Task: estimate the DFT-r2SCAN result for CsMgH3 (Pmmn).
Answer: ∂E$_g$/∂p 97.6 meV/GPa, computed V(dE_g/dV) -2.04 eV, computed hydrostatic deformation potential of the lowest direct gap (dE/d ln V) -2.38 eV and bulk modulus B 20.9 GPa

Task: estimate the DFT-r2SCAN result for ordered YAgSe$_{1.5}$S$_{0.5}$ (Cm).
Answer: ∂E$_g$/∂p -10.5 meV/GPa, computed V(dE_g/dV) 0.65 eV, computed hydrostatic deformation potential of the lowest direct gap (dE/d ln V) 0.65 eV and bulk modulus B 61.6 GPa

Q: What does DFT-r2SCAN give for potassium dodecafluoro-closo-dodecaborate (K$_2$B$_{12}$F$_{12}$) (C2/c)?
A: The ∂E$_g$/∂p is 0.2 meV/GPa, the computed V(dE_g/dV) is 0.00 eV, the computed hydrostatic deformation potential of the lowest direct gap (dE/d ln V) is -0.04 eV and the bulk modulus B is 15.4 GPa.

Q: What does r2SCAN+U give for NiMn(SeO$_4$)$_2$ (P$\bar{3}$m1)?
A: The ∂E$_g$/∂p is -7.8 meV/GPa, the computed V(dE_g/dV) is 0.70 eV, the computed hydrostatic deformation potential of the lowest direct gap (dE/d ln V) is 0.70 eV, the log-log slope of magnetic moment versus volume is 0.06 and the bulk modulus B is 90.3 GPa.

Q: What does r2SCAN+rVV10 give for C$_{17}$H$_{18}$O$_2$ (P2$_1$)?
A: The ∂E$_g$/∂p is -47.8 meV/GPa, the computed V(dE_g/dV) is 0.58 eV, the computed hydrostatic deformation potential of the lowest direct gap (dE/d ln V) is 0.51 eV and the bulk modulus B is 12.1 GPa.

Task: estimate the r2SCAN+rVV10 result for PtC6N4H12Cl2 (P-1).
Answer: ∂E$_g$/∂p -33.6 meV/GPa, computed V(dE_g/dV) 0.39 eV, computed hydrostatic deformation potential of the lowest direct gap (dE/d ln V) -0.02 eV and bulk modulus B 11.5 GPa

In experiments on Bi2Se3 (R-3m), the bulk modulus is 32.9 GPa (powder, equation-of-state fit).
Task: estimate the r2SCAN+rVV10 result for bismuth selenide (Bi$_2$Se$_3$) (P$\bar{3}$m1).
Answer: ∂E$_g$/∂p -120 meV/GPa, computed V(dE_g/dV) 3.75 eV, computed hydrostatic deformation potential of the lowest direct gap (dE/d ln V) 3.75 eV and bulk modulus B 31.3 GPa

Q: What does DFT-r2SCAN give for CaYCuTe$_2$S (Cmcm)?
A: The ∂E$_g$/∂p is -53.4 meV/GPa, the computed V(dE_g/dV) is 2.79 eV, the computed hydrostatic deformation potential of the lowest direct gap (dE/d ln V) is 1.87 eV and the bulk modulus B is 52.4 GPa.